Simulation summary

crystal, space group, case, measured, theory, remark, cell volume per atom [Å³ per atom]
TaTiSi2, Pm, 7.5 GPa, -, PET-MAD-S 1.6 (machine-learned potential), "doubtful: the cells may differ in a second way, such as a distortion that only some of them made, so their differences needn't come from the stated change", 14.4
ordered BaZr0.5Ti0.5O3, Fm-3m, -, -, revTPSS, -, 13.9
GaNiLi, P-62m, -, -, PET-OMat-S (machine-learned potential), -, 12.8
CuKH3, I4/mcm, -2.4% strain applied along the [110] axis, -, DFT (PBEsol), -, 11.1
Hg3S2Se, P3m1, -, -, r2SCAN meta-GGA, -, 27.3
AlV2Ti2N3, P6_3mc, 4 GPa, -, GFN1-xTB (tight binding), -, 9.2
MoP, P-6m2, -3% biaxial strain in the (10-10) plane, unstrained MoP (P-6m2): volume 14.35 Å³/atom (diffraction), vdW-DF-cx, -, 13.9
W3Mo2N5, Cm, +0.5% biaxial strain in the (100) plane, -, PET-OMat-S (machine-learned potential), -, 10.3